{"formula": "F6IrZn", "sg": "R-3", "xc": "SevenNet-0 (machine-learned potential)", "arithmetic mean of the Voigt and Reuss shear moduli [GPa]": 15.41, "Hill Young's modulus E_H [GPa]": 36.33, "single-crystal elastic constant C11 [GPa]": 31.55, "single-crystal elastic constant C12 [GPa]": -0.68, "single-crystal elastic constant C13 [GPa]": 20.10, "single-crystal elastic constant C33 [GPa]": 63.72}
{"formula": "Cu2MnPt2", "sg": "R-3m", "xc": "PBEsol", "remark": "not the ground state; without LO-TO splitting", "highest Γ-point phonon frequency [1/cm]": 273}
{"formula": "BaGa5Ru2", "sg": "Immm", "case": "lattice fixed to that of BaCo2Ga5", "xc": "r²SCAN", "mean nearest-neighbor separation [Å]": 2.545, "average Ru-site bond length (7 nearest neighbors) [Å]": 2.500}
{"formula": "Sr4CuAuSb2", "sg": "P4/mmm", "xc": "r²SCAN", "heat of formation [eV per atom]": -0.85}
{"formula": "Ba5Ca2Sr3Zn2", "sg": "I4mm", "case": "I4mm ordered phase, 29% dissimilar pairs", "xc": "rev-vdW-DF2", "remark": "doubtful: it includes the strain energy of another functional's geometry", "ΔE relative to the Imm2 configuration [meV per atom]": 10.42}
{"formula": "GeO3Ti", "sg": "P4mm", "case": "lattice fixed to that of GeZrO3", "xc": "LAK", "calculated energy band gap [eV]": 2.20}
{"formula": "Cs2F6Sb", "sg": "Fm-3m", "xc": "r²SCAN", "ρ_calc [g/cm^3]": 4.264, "mean nearest-neighbor separation [Å]": 2.307, "unit-cell edge length a [Å]": 9.210, "average Sb-site bond length (6 nearest neighbors) [Å]": 2.033}
{"formula": "Mg3Pt2Cd2", "sg": "R-3m", "xc": "optPBE-vdW", "V/N [A^3/atom]": 19.7}
{"formula": "Br2GaI", "sg": "C2/m", "case": "2 GPa", "xc": "HLE16", "calculated energy band gap [eV]": 3.05}
{"formula": "Fe4Co5", "sg": "I4/mmm", "xc": "LDA", "electronic DOS in a window of about ±0.2 eV centered on the Fermi energy [states/eV per atom]": 1.059, "degree of spin polarisation around E_F [%]": -72.33, "maximum atom-resolved spin moment [μB]": 2.594}
{"formula": "MgSe8W5", "sg": "F-43m", "xc": "PBEsol", "V/N [A^3/atom]": 21.2}
{"formula": "Fe5Ga7", "sg": "I4mm", "xc": "PBEsol", "V/N [A^3/atom]": 14.6}
{"formula": "chlorothiazide form I (C7H6ClN3O4S2)", "case": "(001) biaxial strain, ε = +1%", "xc": "r²SCAN+D3(BJ)-ATM", "V/N [A^3/atom]": 11.4, "experiment": "unstrained C7H6ClN3O4S2 (P1): volume = 11.34 Å³/atom (130 K, diffraction)"}
{"formula": "Ba2BiTaO6", "sg": "C2/m", "case": "+2% uniaxial strain along [100], other dimensions held", "xc": "PET-MAD-S 1.6 (machine-learned potential)", "ΔE vs. the undeformed cell [meV per atom]": 4.122, "σ_uniaxial (tensile > 0) [GPa]": 4.102}
{"formula": "AuNi6Pt", "sg": "P4/mmm", "case": "biaxially strained by -2.25% in the (001) plane, cell otherwise fixed", "xc": "SevenNet-0 (machine-learned potential)", "ΔE vs. the undeformed cell [meV per atom]": 18.04, "half-trace of the in-plane stress tensor (compression negative) [GPa]": -11.14}
{"formula": "NiBr2", "sg": "Pa-3", "xc": "PBEsol", "remark": "not the ground state; doubtful", "ρ_calc [g/cm^3]": 6.327, "mean nearest-neighbor separation [Å]": 2.502, "unit-cell edge length a [Å]": 6.122, "average Ni-site bond length (6 nearest neighbors) [Å]": 2.502, "experiment": "NiBr2 (hexagonal): density = 5.098 g/cm³"}
{"formula": "HgK2SiTe4", "sg": "P4/nbm", "case": "P-42m ordered phase, 100% dissimilar pairs", "xc": "HSE12", "remark": "doubtful: it includes the strain energy of another functional's geometry", "ΔE relative to the I-42m configuration [meV per atom]": 19.84}
{"formula": "HfOSc2", "sg": "P63/mmc", "xc": "OFR2", "heat of formation [eV per atom]": -1.53}
{"formula": "AlFe2Ti", "sg": "P4/mmm", "case": "(100) biaxial strain, ε = -0.75%", "xc": "r²SCAN", "lowest zone-center optical phonon frequency (negative if imaginary) [1/cm]": 201.4}
{"formula": "AlCo2Ge", "sg": "Fm-3m", "xc": "PBEsol", "total magnetic moment per atom [μ_B/atom]": 0.29}
{"formula": "HfNiTi", "sg": "Pnma", "xc": "HSE12s", "calculated energy band gap [eV]": 0.00}
{"formula": "PtSe6Te2Zr3", "sg": "P3m1", "case": "4.5 GPa", "xc": "r²SCAN+rVV10", "V/N [A^3/atom]": 23.4}
{"formula": "Cu2STe", "sg": "I-42d", "xc": "TASK", "electronic DOS in a window of about ±0.2 eV centered on the Fermi energy [states/eV per atom]": 0.657}
{"formula": "Ca3PSb", "sg": "Pmmn", "xc": "HSE06", "ρ_calc [g/cm^3]": 3.121, "mean nearest-neighbor separation [Å]": 2.944, "unit-cell edge length a [Å]": 4.503, "unit cell dimension b [Å]": 7.134, "cell parameter along the c axis [Å]": 9.040, "average Ca-site bond length (3 nearest neighbors) [Å]": 2.964}